Calculated properties

[rigid-ion Morse (force field)] NaCl-type OSr, -1% uniaxial strain along [001]: V/N = 17 Å3/atom [experiment: unstrained OSr (Fm-3m): volume 17.19 Å³/atom (298 K, diffraction)]
[PET-MAD-S 1.6 (machine-learned potential)] AlTi (R-3m, rhombohedral): V/N = 16 Å3/atom
[rev-vdW-DF2] rocksalt PbSe (Fm-3m, cubic): V/N = 29 Å3/atom [experiment: volume 28.67 Å³/atom (298 K, diffraction)]
[RPBE] hexagonal close-packed Mg: V/N = 24 Å3/atom [experiment: volume 23.24 Å³/atom (diffraction)]
[optB88-vdW] Li2Se4SnZn (I-4, tetragonal), +2% biaxial strain in the (001) plane: V/N = 26 Å3/atom [experiment: unstrained Li2Se4SnZn (Pc): volume 24.45 Å³/atom (296 K, diffraction)]
[DFT (r2SCAN)] Si4VW (Cmmm, orthorhombic), -1% uniaxial strain along [100]: V/N = 13 Å3/atom
[DFT (PBEsol)] CZr3 (P6_322, hexagonal): V/N = 19 Å3/atom
[SevenNet-0+D3(BJ) (machine-learned potential)] M'-type O4TaY, at 5 GPa: V/N = 12 Å3/atom [experiment: O4TaY (P2/c) at ambient pressure: volume 12.22 Å³/atom (diffraction)]
[DFT (PBE)] Cu2O3Si (Cmc2_1, orthorhombic): V/N = 13 Å3/atom
[DFT (PBE)] GeN2OSi (P2_1, monoclinic): V/N = 13 Å3/atom
[PET-MAD-S 1.6 (machine-learned potential)] AgF6PdRb2 (I4/mmm, tetragonal), -3% uniaxial strain along [001]: V/N = 16 Å3/atom
[rev-vdW-DF2] Sc2Ge2Te5 (P-3m1), P-3m1 order with 14% unlike pairs: V/N = 29 Å3/atom
[PBE+D3(BJ)] BiCu2O4Sb (P2_1/m, monoclinic): V/N = 14 Å3/atom
[DFT (PBEsol)] Ge5Si5Ta2W3 (Cm, monoclinic), -3.6% uniaxial strain along [010]: V/N = 14 Å3/atom
[DFT (PBEsol)] NbW3 (P4/mmm, tetragonal): V/N = 16 Å3/atom
[DFT (PBEsol)] Cs2LiO4V (Cmc2_1, orthorhombic), +1% biaxial strain in the (001) plane: V/N = 19 Å3/atom [experiment: unstrained Cs2LiO4V (Cmc21): volume 19.02 Å³/atom (diffraction)]
[DFT (PBEsol)] LaFeSi (P4/nmm): V/N = 19 Å3/atom
[DFT (PBEsol)] CoNiSi4 (C2/m, monoclinic), -1.2% uniaxial strain along [100]: V/N = 13 Å3/atom
[DFT (PBEsol)] ordered W0.5Mo0.5Si2 (Cmme, orthorhombic): V/N = 13 Å3/atom
[DFT (PBEsol)] NiPdPtRu (Pmmm, orthorhombic): V/N = 13 Å3/atom
[DFT (r2SCAN)] KO6Pb2Sc (Amm2, orthorhombic), at 4 GPa: V/N = 15 Å3/atom
[SevenNet-0 (machine-learned potential)] BCo2 (I4/mcm, tetragonal), +1% biaxial strain in the (001) plane: V/N = 9 Å3/atom [experiment: unstrained BCo2 (I4/mcm): volume 8.85 Å³/atom (diffraction)]
[MACE-MPA-0 (machine-learned potential)] La2LiNiSb4 (P-4m2, tetragonal), -2% biaxial strain in the (100) plane: V/N = 25 Å3/atom
[DFT (PBE)] ordered In0.5Ga0.5As (Cm, monoclinic): V/N = 27 Å3/atom
[PET-OMat-S (machine-learned potential)] AgZr (R-3m, rhombohedral): V/N = 20 Å3/atom [experiment: AgZr (P4/nmm): volume 19.85 Å³/atom (diffraction)]
[PW91] Cl6Cs2Hf (Fm-3m, cubic): V/N = 34 Å3/atom
[SevenNet-l3i5 (machine-learned potential)] Al4AsP2Sb (Pmm2, orthorhombic): V/N = 24 Å3/atom
[DFT (PBEsol)] MgZn2O3 (P3m1): V/N = 12 Å3/atom
[DFT (PBE)] purple plague (Al2Au) (Fm-3m, cubic), at 20 GPa: V/N = 16 Å3/atom [experiment: Al2Au (Fm-3m) at ambient pressure: volume 18.00 Å³/atom (diffraction)]
[SevenNet-l3i5 (machine-learned potential)] CsLiTa2O6 (Fm-3m): V/N = 13 Å3/atom
[DFT (PBEsol)] CoGePtSi (Pm, monoclinic), -1.5% biaxial strain in the (100) plane: V/N = 14 Å3/atom
[GFN1-xTB (tight binding)] ordered AgCl0.5Br0.5 (P3m1, trigonal): V/N = 30 Å3/atom